First-principles data

formula & symmetry & system & method & remark & result & experimental value \\
\hline
AlPt$_{8}$PdCo$_{4}$Fe$_{2}$ & P4/mmm, no. 123 & - & r²SCAN & the magnetic order is undecided & net magnetic moment μ 1.1 μB per atom & - \\
NbHf$_{5}$Si$_{10}$As$_{2}$ & P2$_{1}$/m, no. 11 & - & r²SCAN & - & net magnetic moment μ 0.0 μB per atom & - \\
B1 barium sulfide & - & - & HSE06 & - & theoretical energy band gap 3.1 eV & band gap = 3.78 eV (rock salt, indirect) \\
trititanium pentoxide (100) & C2/m, no. 12 & - & r²SCAN & - & surface energy per unit area 0.9 J/m² & - \\
IrSiSe & P2$_{1}$/c, no. 14 & interstitial H & r²SCAN, against HSE06's band edges & - & E$_{C}$ − E$_{D}$ 0.34 eV; acceptor charge transition level referenced to the VBM 1.28 eV; depth of the defect's deepest level from the nearer band edge 0.34 eV; formation energy of interstitial H⁺ with the Fermi level at the valence band maximum 0.78 eV & - \\
SrNdGaO4 & Pna21 & - & r²SCAN & - & cell volume per atom 13 A^3/atom & - \\
WTiC$_{2}$ (01$\bar{1}$8) & R3m, no. 160 & - & r²SCAN & - & surface energy per unit area 2.9 J/m² & - \\
RhBiO & P4/nmm, no. 129 & - & r²SCAN+rVV10 & - & cell volume per atom 16 A^3/atom & - \\
GaZn$_{2}$PN$_{4}$ & Pm, no. 6 & - & HSE06 & - & theoretical minimum direct band gap 3.93 eV; theoretical band gap in the presence of spin-orbit coupling 3.84 eV & - \\
alpha-tin tungstate & - & - & r²SCAN & - & bulk modulus B$_{0}$ 82 GPa & bulk modulus = 73.6 GPa (synchrotron powder XRD in a diamond-anvil cell) \\
InNaSe$_{2}$ & R$\bar{3}$m, no. 166 & - & r²SCAN & - & D$_{calc}$ 5.10 g cm⁻³; decomposition energy (negative if stable) -45 meV/atom; cohesive energy E$_{c}$ 3.14 eV/atom & - \\
AuMgTe$_{2}$ (10$\bar{1}$4) & P$\bar{3}$m1, no. 164 & - & r²SCAN+rVV10 & perhaps lowered by a distortion & surface energy per unit area 0.3 J/m² & - \\
CsGe$_{2}$SiAsP$_{2}$ & C2/m, no. 12 & - & r²SCAN+rVV10 & - & D$_{calc}$ 4.06 g cm⁻³; decomposition energy (negative if stable) 44 meV/atom; cohesive energy E$_{c}$ 3.70 eV/atom & - \\
Hf$_{4}$AsN$_{4}$Te & P2/m, no. 10 & - & r²SCAN & - & cell volume per atom 16 A^3/atom & - \\
AlIrW & F$\bar{4}$3m, no. 216 & - & r²SCAN & - & D$_{calc}$ 12.97 g cm⁻³; decomposition energy (negative if stable) 296 meV/atom; cohesive energy E$_{c}$ 6.62 eV/atom; electronic DOS g(E$_{F}$) 0.06 per eV per atom & - \\
PbBaSe$_{2}$ & C2/c, no. 15 & K at the Ba position & the study of a defect (r²SCAN, against HSE06's band edges, with one trapped carrier's self-interaction removed) & - & mid-gap defect formation energy in the most favourable chemical-potential limit -0.36 eV & - \\